Calculated properties

Task: estimate the DFT-PBEsol result for Mn2SSe [R-3m].
Answer: largest spin moment on one atom 3.908 μB

Q: What does DFT (LDA) give for B4P3N [P-43m]?
A: The volume is 10 Å³ per atom.

Q: What does r²SCAN+rVV10 give for InGaO2 [P4mm]?
A: The density of states within about 0.2 eV of the Fermi level is 0.251 states/eV per atom and the mean Fermi velocity is 3.469 10⁵ m/s.

In experiments on unstrained Ta (P-421m), the volume is 18.41 Å³/atom (diffraction).
Q: What does SevenNet-l3i5 (machine-learned potential) give for tetragonal Ta [P42/mnm] (uniaxial strain ε = -3% along [001])?
A: The volume is 19 Å³ per atom.

Task: estimate the DFT-PBE result for MnPtNi2 [Pmm2] (biaxially strained by -0.8% in the (010) plane).
Answer: longest distance from Pt to its first shell of neighbours 2.741 Å and strain normal to the (010) plane 0.860 %

Q: What does DFT (r2SCAN) give for TaWAl10 [P312] (+2.4% uniaxial strain along [11-20], other dimensions held) (remark: doubtful)?
A: The density of states within about 0.4 eV of the Fermi level is 0.273 states/eV per atom.

Task: estimate the MACE-MPA-0 (machine-learned potential) result for CoNi3SiPb3 [Pm] (remark: doubtful: it relaxed to a cell whose proportions differ from the given one's by over 8%).
Answer: formation energy 0.1 eV per atom

Q: What does DFT-PBE give for GdGa3O6 [Cm]?
A: The magnetic moment is 0.7 μB per atom.

Task: estimate the MACE-MPA-0 (machine-learned potential) result for NaLiTa2O6 [R3].
Answer: shear modulus (Hill average) 70.68 GPa, Young's modulus (Hill average) 172.7 GPa, elastic constant C11 200.7 GPa, elastic constant C12 41.08 GPa, elastic constant C13 60.79 GPa and elastic constant C33 206.3 GPa

Q: What does SCAN give for YCrO4 [I41/a] (+2% (001) biaxial strain, out-of-plane dimension fixed)?
A: The magnetic moment is 0.2 μB per atom.

Task: estimate the PET-MAD-S 1.6 (machine-learned potential) result for InGa2P3 [R3].
Answer: formation energy -0.4 eV per atom

Q: What does DFT-PBE give for Co5Pt2Cu [P3m1] (biaxially strained by +1.5% in the (0001) plane)?
A: The magnetic moment is 1.1 μB per atom.

Task: estimate the DFT-PBE result for MgZnSe2 [R3m] (remark: without LO-TO splitting).
Answer: highest zone-center phonon 293 cm⁻¹

Measurements on CsI (Pm-3m) find a band gap of 6.4 eV.
Task: estimate the GW (G0W0@PBE) result for CsI [Fm-3m].
Answer: calculated band gap 6.0 eV

Q: What does DFT-PBEsol give for Rb4AgFeF8 [C2/m] (uniaxial ε_[010] = +2%, ε⊥ = 0) (remark: not the ground state; doubtful: the k-mesh, or the interpolation on it, may be too coarse)?
A: The magnetic moment is 0.3 μB per atom.

Task: estimate the DFT-PBEsol result for HfO2 [P42/nmc] (uniaxial ε_[001] = +2.4%, ε⊥ = 0) (remark: doubtful).
Answer: energy relative to the unstrained cell 5.570 meV/atom